Simulation summary

When B2 nickel monoaluminide is calculated with GGA-PBE, the E_f is -0.64 eV per atom. In experiments on it, the formation enthalpy is -120 kJ/mol (give or take 0.041, by oxide melt solution calorimetry).

When Cr2MoN3 [P-62c] is calculated with r²SCAN (remark: doubtful: it includes the strain energy of another functional's geometry), the E_f is -0.52 eV per atom.

When Sn2In6FeLa2 [P4/mmm, tetragonal] is calculated with GGA-PBE, the E_f is -0.35 eV per atom.

When GeBi2Se2Te2 [Pmm2, orthorhombic] is calculated with optB88-vdW, the E_f is -0.14 eV per atom.

When hafnium zirconate [I4_1/a, tetragonal] is calculated with RPBE, the E_f is -3.43 eV per atom.

We ran GGA-PBE on Ru2CoPdSi8 [P2/m] (remark: doubtful: it includes the strain energy of another functional's geometry) and found that its E_f is -0.30 eV per atom.

We ran LDA on Sn2InCo [P-6m2, hexagonal] and found that its E_f is 0.03 eV per atom.

We ran GGA-PBE on 2H-carborundum (wurtzite-type initial configuration) and found that its E_f is -0.27 eV per atom. As measured, SiC (phase not stated) has a formation enthalpy of -65.3 kJ/mol (298 K).

When NiCoRu2 [P4/mmm, tetragonal] is calculated with PET-OMat-S (machine-learned potential), the E_f is 0.30 eV per atom.

We ran LAK on CSiO4 [P-6m2, hexagonal] (remark: doubtful: it includes the strain energy of another functional's geometry) and found that its E_f is -1.77 eV per atom.

We ran LDA on Sn2InAgLi4 [R-3m, rhombohedral] (remark: doubtful: it includes the strain energy of another functional's geometry) and found that its E_f is -0.35 eV per atom.

We ran MACE-MPA-0 (machine-learned potential) on SnGeSi2O8 [P3m1, trigonal] and found that its E_f is -2.21 eV per atom.

When PbCa2Br6 [P-3m1, trigonal] is calculated with LAK (remark: doubtful: it includes the strain energy of another functional's geometry), the E_f is -2.00 eV per atom.

When Ge2CO2 [I-4m2, tetragonal] is calculated with PBE+D3(BJ), the E_f is -0.68 eV per atom.

When SnMg2S3 [Immm, orthorhombic] is calculated with GGA-PBE, the E_f is -1.01 eV per atom.

When ZrMnO3 [R3c, rhombohedral] is calculated with GGA-PBE, the E_f is -2.54 eV per atom.